Calculated properties

Crystal & Space group & System & Method & Result & experiment \\
\hline
TiVC2 & P4/mmm & - & r²SCAN & lowest optical phonon at the zone centre (negative if imaginary) 281.4 cm⁻¹ & - \\
LaMg3 & Fm-3m & - & SCAN & formation energy -0.14 eV per atom & formation enthalpy = -51.7 kJ/mol, or -0.134 eV/atom (DO3) \\
NbTiMo & I4mm & - & GGA-PBEsol & density 8.074 g/cm³; mean distance to the nearest neighbour 2.711 Å; lattice constant a 3.187 Å; lattice constant c 9.585 Å; mean distance from the Ti site to its 8 nearest neighbours 2.794 Å & - \\
CsCl-type cobalt aluminide & - & +2.25% axial strain along [110] at fixed cross-section & r²SCAN & density of states within about 0.2 eV of the Fermi level 0.365 states/eV per atom; Drude plasma energy (mean over directions) 3.738 eV; resistivity times mean free path, ρλ (mean over directions) 20.12 10⁻¹⁶ Ω m²; energy relative to the unstrained cell 6.909 meV/atom; uniaxial stress, positive in tension 8.382 GPa & - \\
cubic gallium antimonide & - & +2% strain applied along the [001] axis & r²SCAN+rVV10 & energy relative to the unstrained cell 2.160 meV/atom; uniaxial stress, positive in tension 1.288 GPa & - \\
rhombohedral BTO & - & +3% strain applied along the [0001] axis & GGA-PBEsol & lowest optical phonon at the zone centre (negative if imaginary) 146.5 cm⁻¹; mean lattice thermal conductivity at 300 K 5.904 W/(m K); lattice thermal conductivity across the c axis at 300 K 6.394 W/(m K); mean lattice thermal conductivity at 300 K with a single isotope of each element 5.925 W/(m K) & unstrained BaTiO3 (P4mm): thermal conductivity = 6.2 W/(m K) (300 K), thermal conductivity = 5.5 W/(m K) (in the basal plane, 300 K, steady state) \\
ZrGeSb & P4/nmm & at the lattice parameters of TiGeSb & GGA-PBEsol & resistivity from phonons at 300 K (in the basal plane) 9.710 μΩ cm; resistivity from phonons at 300 K (along c) 41.96 μΩ cm; electron-phonon coupling constant λ 0.243; electrons' mean free path at 300 K 14.06 nm & - \\
Mo3Au & Fm-3m & - & GGA-PBEsol & density 12.74 g/cm³; mean distance to the nearest neighbour 2.738 Å; lattice constant a 6.323 Å; mean distance from Mo to its 8 nearest neighbours 2.738 Å; mean distance from Au to its 8 nearest neighbours 2.738 Å & - \\
caesium dichloroiodide & R-3m & - & GGA-PBEsol & volume 34.3 Å³ per atom & volume = 35.27 Å³/atom (diffraction) \\
hexagonal diamond silicon & P63/mmc & (0001) in-plane biaxial strain of +3% & GW (G₀W₀@PBE) & calculated band gap 0.90 eV & unstrained Si (4-layer polytype, P63/mmc): band gap = 1.2 eV (optical transmission) \\
GaInN2 & P-4m2 & - & GGA-PBEsol & shear modulus (Hill average) 73.06 GPa; Young's modulus (Hill average) 189.9 GPa; elastic constant C11 279.4 GPa; elastic constant C12 62.00 GPa; elastic constant C13 130.2 GPa & - \\
wurtzite cadmium sulphide & P63mc & under 1.5 GPa pressure & PET-OMAD-S (machine-learned potential) & volume 24.2 Å³ per atom & CdS (P63mc) at ambient pressure: volume = 25.12 Å³/atom (diffraction) \\
InBN2 & P-4m2 & -1% biaxial strain in the (001) plane & PBEsol on HSE06 bands with spin–orbit coupling & electron mobility at 300 K (mean over directions) 687.0 cm²/(V s); electron mobility at 300 K (in the strained plane, on average) 675.7 cm²/(V s); electron mobility at 300 K (normal to the strained plane) 709.6 cm²/(V s); hole mobility at 300 K (mean over directions) 83.90 cm²/(V s); hole mobility at 300 K (in the strained plane, on average) 84.64 cm²/(V s); hole mobility at 300 K (normal to the strained plane) 82.42 cm²/(V s) & - \\
AlN & Fm-3m & - & GGA-PBEsol & shear modulus (Hill average) 227.0 GPa; Young's modulus (Hill average) 528.5 GPa; elastic constant C11 452.6 GPa; elastic constant C12 167.2 GPa; elastic constant C44 309.8 GPa; highest zone-centre vibration of the computed cell 710.2 cm⁻¹ & AlN (P63mc): shear modulus = 131 GPa (ceramic, average over several tests, plate impact tests), Young's modulus = 320 GPa (ceramic, hot isostatically pressed) \\
PbCdSe2 & R-3m & - & TPSS & hole mass (harmonic mean over directions) 0.430 m_e & - \\
hexagonal lanthanum(III) chloride & - & - & PET-OMAD-S (machine-learned potential) & shear modulus (Hill average) 13.36 GPa; Young's modulus (Hill average) 34.05 GPa; elastic constant C11 42.65 GPa; elastic constant C12 8.94 GPa; elastic constant C13 21.57 GPa; elastic constant C33 39.06 GPa & - \\
Ru2GeTi & P4/mmm & - & r²SCAN & volume 14.0 Å³ per atom & - \\
cubic cobalt diselenide & - & at the lattice parameters of RuSe2 & GGA-PBEsol & mean distance to the nearest neighbour 2.454 Å; mean distance from the Co site to its 6 nearest neighbours 2.454 Å & - \\
RbK3H4 & Pm-3m & - & GGA-PBEsol & electron effective mass 0.50 electron masses & - \\
TaMoW2 & P4/mmm & - & GGA-PBEsol & calculated band gap 0.00 eV & - \\
aluminium phosphate & I-4 & under 12 GPa pressure & PET-MAD-S 1.6 (machine-learned potential) & volume 10.7 Å³ per atom & AlPO4 (P3121) at ambient pressure: volume = 12.89 Å³/atom (diffraction) \\
AsAlNP & Pmm2 & at the lattice parameters of GaAlNP & GGA-PBEsol & density of states within about 0.2 eV of the Fermi level 0.274 states/eV per atom; mean Fermi velocity 6.140 10⁵ m/s; Drude plasma energy (mean over directions) 4.601 eV; resistivity times mean free path, ρλ (mean over directions) 16.73 10⁻¹⁶ Ω m² & - \\
B1 rubidium chloride & - & under 1 GPa pressure & GGA-PBE & shear modulus (Hill average) 8.52 GPa; Young's modulus (Hill average) 22.26 GPa; elastic constant C11 44.06 GPa; elastic constant C12 6.68 GPa; elastic constant C44 4.72 GPa & RbCl (Fm-3m) at ambient pressure: C11 = 36.1 GPa (single crystal, 300 K), C44 = 4.7 GPa (single crystal, 300 K); RbCl (NaCl structure, Fm-3m) at ambient pressure: Young's modulus = 19.73 GPa (polycrystal, 298 K, Voigt-Reuss-Hill average of single-crystal constants, from single-crystal elastic constants); RbCl (cubic, Fm-3m) at ambient pressure: shear modulus = 7.5 GPa (293 K, polycrystal average from single-crystal data), C12 = 6.2 GPa (298 K) \\
zinc-blende CdSe & F-43m & +1.6% biaxial strain in the (001) plane & HSE06@PBE & calculated smallest direct gap 1.271 eV & unstrained CdSe (sphalerite, F-43m): band gap = 1.7 eV (300 K, direct) \\